Simulation summary

| Compound | Symmetry | Case | Method | Remark | Result | experimental value |
|---|---|---|---|---|---|---|
| rhombohedral Zr3NbC4 | R-3m, No. 166 | S_C (next to 6 Zr), 1 in 16 | r2SCAN | - | substitutional energy -0.8 eV | - |
| ordered GaTe0.5S0.5 | - | two-dimensional structure | HSE06@PBE | - | calculated VBM–CBM gap 2.2 eV | - |
| monoclinic ordered Hf0.5Ti0.5O2 | Pc, No. 7 | neutral Va_Hf, 24-atom cell, from the pure elements | SevenNet-l3i5 (machine-learned potential) | - | energy of formation 15.7 eV | - |
| (010) orthorhombic PtCu2 surface | Immm, No. 71 | 9.2 Å film | PBE | - | mean nearest-neighbour (NN) spacing 2.593 Å; height difference between the highest and lowest nuclei in the film 7.355 Å; minimum nearest-neighbour distance 2.569 Å | - |
| (110) CsCl-type FeAl surface | - | 8.0 Å film | LDA | - | N(E) within ~0.2 eV of E_F 1.108 states/eV per atom; spin polarisation of the electronic states near the Fermi level -60.07 %; highest spin moment of any atom 1.725 μB | - |
| (0001) hexagonal Na3Bi surface | P63/mmc, No. 194 | 19.3 Å film | WC | - | valence band maximum below the vacuum level 2.8 eV | - |
| monoclinic In2AlN2As | Cm, No. 8 | - | r2SCAN | - | average distance between As and its 4 nearest neighbours 2.437 Å | - |
| monoclinic SnGe2O6 | C2, No. 5 | - | PBEsol | - | cell volume per atom 15 Å³/atom | - |
| monoclinic ordered Ge0.5Si2.5N4 | Pm, No. 6 | - | PBEsol | - | calculated largest energy gap near the Fermi level 3.819 eV; calculated highest occupied to lowest unoccupied eigenvalue gap 3.819 eV | - |
| Cd2ZnS2Se | P3m1 | (11-20) surface, 6.2 Å film | PBE | - | electron affinity (EA) 4.1 eV | - |
| tetragonal Pd6InPb | P4/mmm, No. 123 | - | LDA | - | mixing enthalpy with respect to Pm-3m Pd3In and Pm-3m Pd3Pb 4.742 meV per atom | - |
| Ag2InGaSe4 | I-4 | neutral Ga vacancy, 32-atom cell, from the pure elements | r2SCAN | doubtful: it includes the strain energy of another functional's geometry | energy of formation 3.7 eV | - |
| tetragonal ordered Al0.5Ga0.5N | P4/mmm, No. 123 | - | PBEsol | - | direction-averaged optical dielectric constant 6.498; mean long-wavelength refractive index 2.549 | Al0.5Ga0.5N (alloy, P63mc): electronic permittivity = 4.4 (film, in the basal plane, infrared ellipsometry) |
| (100) orthorhombic GdScO3 surface | - | 5.8 Å film | MACE-MPA-0 (machine-learned potential) | - | surface formation energy 1.2 J/m2 | - |
| monoclinic ordered Sn0.2Si0.3Ge0.5 | C2, No. 5 | C_Ge (site 2 of 3), 10% C | PBEsol | - | calculated highest occupied to lowest unoccupied eigenvalue gap 0.000 eV | - |
| chalcopyrite ZnSnP2 | I-42d | (110) surface, 4.0 Å film | HSE06@PBE | - | calculated VBM–CBM gap 1.8 eV | bulk ZnSnP2 (chalcopyrite, I-42d): band gap = 1.64 eV (photoelectrochemical measurement) |
| cubic ordered InSb0.75P0.25 | P-43m, No. 215 | neutral Va_In, 32-atom cell, from the pure elements | r2SCAN | doubtful | energy of formation 2.5 eV | - |
| (100) tetragonal Na3In surface | I4/mmm, No. 139 | 7.3 Å film | PBEsol | - | surface formation energy 0.3 J/m2 | - |
| InGa2AlSb4 | P3m1 | (11-20) surface, 4.4 Å film | PBEsol | - | calculated VBM–CBM gap 1.3 eV | - |
| orthorhombic HfSnO4 | Cmmm, No. 65 | Bi_Sn, under +3% of biaxial strain in the (001) plane ({001} on the underlying tetragonal axes), 1 in 4 | LDA | doubtful | net spin magnetisation per cell 0.000 μB; highest spin moment of any atom 0.000 μB | - |
| (001) orthorhombic MgHf2O5 surface | Cmcm, No. 63 | 15.5 Å film | r2SCAN | - | valence band maximum below the vacuum level 5.6 eV | - |
| cubic RuGe | Pm-3m, No. 221 | - | PET-OMAD-S (machine-learned potential) | - | arithmetic mean of the Voigt and Reuss shear moduli 84.87 GPa; isotropic Young's modulus in the Voigt–Reuss–Hill (VRH) scheme 225.3 GPa; elastic constant C11 378.2 GPa; elastic constant C12 136.8 GPa; elastic constant C44 66.84 GPa; Poisson's ratio ν_H in the Hill approximation 0.327 | - |
| orthorhombic Li2CuO2 | Immm, No. 71 | - | CHGNet 0.3.0 (machine-learned potential) | - | cell volume per atom 10 Å³/atom | volume = 9.85 Å³/atom (diffraction) |
| CuP2 | P21/c | (110) surface, 7.1 Å film | r2SCAN | - | E_vac − E_F 4.7 eV | - |
| tetragonal LiBO2 | I-42d, No. 122 | Si_B, 1 in 8 | PBEsol | - | substitutional energy 4.2 eV | - |
| hexagonal RhNi | P-6m2, No. 187 | - | PBEsol | - | cell volume per atom 12 Å³/atom | - |
| trigonal WSSe | P-3m1, No. 164 | - | vdW-DF-cx | - | calculated direct gap E_g,dir 1.708 eV | WSSe (alloy, P63/mmc): optical gap = 1.77 eV (1 layer, micro-photoluminescence peak) |
| rhombohedral ordered In0.5Ga1.5S3 | R3, No. 146 | - | PBE | - | arithmetic mean of the Voigt and Reuss shear moduli 23.15 GPa; isotropic Young's modulus in the Voigt–Reuss–Hill (VRH) scheme 63.17 GPa; maximum phonon frequency at Γ (simulation cell) 338.8 cm-1; mixing enthalpy with respect to R-3c In2S3 and R-3c Ga2S3 11.22 meV per atom; Poisson's ratio ν_H in the Hill approximation 0.365; polycrystalline longitudinal elastic wave velocity v_l 5.002 km/s | - |
| triclinic KLi4NbO5 | P-1, No. 2 | neutral Va_O (site 4 of 5), 44-atom cell, from the pure elements | r²SCAN+D3(BJ)-ATM | doubtful: it includes the strain energy of another functional's geometry | energy of formation 6.6 eV | - |
| rutile TiO2 | - | - | PBE+U+D3(BJ) | - | cell volume per atom 11 Å³/atom | volume = 10.38 Å³/atom (diffraction) |
| monoclinic VSn2S3Se3 | Cm, No. 8 | two-dimensional structure, 1 layer | PBE+D3(BJ) | - | E_vac − E_F 5.5 eV | - |
| monoclinic HfTiVMoO8 | P2, No. 3 | - | r2SCAN | - | N(E) within ~0.4 eV of E_F 0.385 states/eV per atom; spin polarisation of the electronic states near the Fermi level 95.06 %; highest spin moment of any atom 1.591 μB | - |